Calculated properties

DFT (PBEsol) predicts that rhombohedral Ga$_2$O$_3$ in R3m has a volume per atom of 10.3 Å3/atom. Experiment gives Ga2O3 (C2/m) a volume of 10.44 Å³/atom (273 K, diffraction). DFT-LDA predicts that monoclinic NiC$_2$N$_2$SeS in Cm has a volume per atom of 15.3 Å3/atom. PET-OMAD-S (machine-learned potential) gives monoclinic ordered GeTe$_{0.5}$Se$_{0.5}$ in Pm a volume per atom of 24.7 Å3/atom. PET-MAD-S 1.6+D3(BJ) (machine-learned potential) predicts that orthorhombic SiH$_3$Br in Pmn2$_1$ has a volume per atom of 19.0 Å3/atom. DFT-LDA gives tetragonal ordered SrS$_{0.5}$Se$_{0.5}$ in P4/mmm a volume per atom of 27.4 Å3/atom. r2SCAN meta-GGA gives tetragonal ordered Ta$_{1.5}$Nb$_{0.5}$W in P4/mmm a volume per atom of 17.2 Å3/atom. rev-vdW-DF2 gives orthorhombic YPt in Cmcm a volume per atom of 22.0 Å3/atom. PET-MAD-S 1.6 (machine-learned potential) predicts that tetragonal NaGaSe$_2$ in I$\bar{4}$2d has a volume per atom of 26.5 Å3/atom. DFT (PBEsol) predicts that rhombohedral ordered K$_2$S$_{0.5}$Se$_{0.5}$ in R$\bar{3}$m has a volume per atom of 34.9 Å3/atom. PET-OMAD-S (machine-learned potential) gives trigonal Y$_3$AuAg$_2$ in P$\bar{3}$m1 a volume per atom of 22.7 Å3/atom. DFT (PBEsol) gives tetragonal LuSiS in P4/nmm a volume per atom of 18.2 Å3/atom. DFT (PBEsol) gives rhombohedral InGa$_5$BN$_7$ in R3m a volume per atom of 11.2 Å3/atom. MACE-MPA-0 (machine-learned potential) predicts that cubic Nb$_3$Rh in Pm$\bar{3}$n (biaxially strained by -1% in the (111) plane) has a volume per atom of 17.2 Å3/atom. As measured, unstrained Nb3Rh (Pm-3n) has a volume of 16.73 Å³/atom (diffraction). DFT (PBEsol) gives trigonal SnSi$_6$C in P3m1 a volume per atom of 19.0 Å3/atom. PET-OMAD-S (machine-learned potential) gives monoclinic NbV$_2$Zn$_3$ in C2/m a volume per atom of 13.9 Å3/atom. vdW-DF3-opt1 gives tetragonal KRb₄CuO₂Se in P4/mmm a volume per atom of 29.4 Å3/atom.